formula; symmetry; system; theory; result; measured
zinc-blende ZnS; F-43m; -; AM05; volume per atom 20 A^3/atom; volume = 19.09 Å³/atom (diffraction)
PtS; P42/mmc; at 2.5 GPa; GGA-PBEsol; B0 162 GPa; -
ZrTiC2 (zirconium titanium carbide); P4/mmm, #123; -; PET-OMAD-S (machine-learned potential); volume per atom 11 A^3/atom; -
PbTe (lead telluride); Fm-3m, #225; using the BaTe cell parameters; rev-vdW-DF2; "shear modulus (VRH average) 14.82 GPa; isotropic Young's modulus in the Voigt–Reuss–Hill (VRH) scheme 33.03 GPa; C11 39.75 GPa; C12 1.52 GPa; C44 12.50 GPa"; "unstrained PbTe (cubic, Fm-3m): shear modulus = 22 GPa (polycrystal, 293 K, isotropic average from single-crystal data); unstrained PbTe (rock salt, Fm-3m): Young's modulus = 54.1 GPa (ultrasonic sound velocity)"